Calculated properties

## LuPdIn in P-62m, hexagonal, under biaxial strain of +2% in the (0001) plane
PET-MAD-S 1.6 (machine-learned potential) results
strain energy E_s: 3.807 meV per atom
⟨σ_∥⟩ (tension positive): 1.594 GPa

## HfZr3S8 in Amm2
LAK results
remark: doubtful: it includes the strain energy of another functional's geometry
E_form: -1.6 eV per atom

## ordered HgSe0.2Te0.8 in R3m, rhombohedral
PBEsol results
E_form: -0.1 eV per atom

## elemental bismuth in I41/amd, tetragonal
vdW-DF results
mean atomic volume: 37 Å³/atom
observed: Bi (R-3m): volume = 34.99 Å³/atom (4 K, diffraction)

## TiSn3S4Se4 in C2/m, monoclinic, +2.4% [001] uniaxial strain
PET-OMat-S (machine-learned potential) results
mean atomic volume: 25 Å³/atom

## GeTeS4 in Cmmm, orthorhombic
MACE-MPA-0 (machine-learned potential) results
mean atomic volume: 23 Å³/atom

## HfNbV2O8 in C2/m, spins ferromagnetic
PBE results
maximum local spin moment: 1.428 Bohr magnetons

## Pt5Ni3Ge2Si6 in Pm, +2.25% uniaxial strain along [100], other dimensions held
PBE results
density of states N(E) averaged over approximately E_F ± 0.4 eV: 0.315 states/eV per atom
strain energy E_s: 6.068 meV per atom
σ_uniaxial (tensile > 0): 5.653 GPa

## Sr2HfSnO6 in P4/mcc
PBEsol results
energy relative to the I4/m ordering: 5.400 meV per atom
highest Γ-point phonon frequency of the simulation cell: 804.7 cm^-1

## ordered AlAs0.75P0.25 in P-43m, cubic
SCAN results
electron band mass: 0.30 mₑ

## ordered AlAs0.5Sb0.5 in P-4m2, tetragonal, +1% [110] uniaxial strain
HSE06 results
computed band-gap energy: 1.4 eV

## Li2TaAsO6 in P4/m
PBE results
remark: doubtful
directional harmonic mean hole mass ⟨1/m_h*⟩⁻¹: 1.884 mₑ

## MnFePb4 in I422, tetragonal
PBEsol results
net magnetization: 0.9 μB per atom

## TiHfCN in P4/mmm
r²SCAN results
density of states N(E) averaged over approximately E_F ± 0.2 eV: 0.299 states/eV per atom
Fermi-surface average of v_F: 6.710 10⁵ m/s

## Fe2PtNi5 in Pmmm, orthorhombic, under biaxial strain of -3.6% in the (100) plane
EAM (force field) results
strain energy E_s: 17.75 meV per atom
⟨σ_∥⟩ (tension positive): -7.755 GPa

## SnMgO2 in Cm
PBE+D3(BJ) results
mean bond length between the Mg site and its 4 nearest neighbours: 2.027 angstrom

## LaZrNO2 in I212121
r²SCAN results
electron band mass: 0.67 mₑ

## wurtzite lithium fluoride, under biaxial strain of +2% in the (11-20) plane
RPBE results
computed band-gap energy: 8.0 eV
observed: unstrained LiF (NaCl structure, Fm-3m): band gap = 13.6 eV

## In3Al2GaSe6, 2D sheet
HSE06@PBE results
remark: doubtful
IP: 6.6 eV

## hafnium(IV) silicate in F-43m, cubic
PBEsol results
remark: doubtful: it includes the strain energy of another functional's geometry
E_form: -3.0 eV per atom
observed: HfSiO4 (hafnon (zircon structure), I41/amd): formation enthalpy = -2050.6 kJ/mol, or -3.5422 eV/atom (298 K, drop solution calorimetry)

## In5BN6 in P31m, trigonal
SCAN results
electron band mass: 0.06 mₑ

## Zr3CN2 in I4/mmm
PBEsol results
computed band-gap energy: 0.0 eV

## Ba2BiTaO6 in I4/m, tetragonal, +1.2% [001] uniaxial strain
LDA results
remark: without LO-TO splitting
highest phonon wavenumber at q = 0 (without LO–TO splitting): 774 cm^-1

## Cd2MnSeTe2 in Imm2, orthorhombic, under biaxial strain of -2% in the (001) plane
MACE-MPA-0 (machine-learned potential) results
mean atomic volume: 33 Å³/atom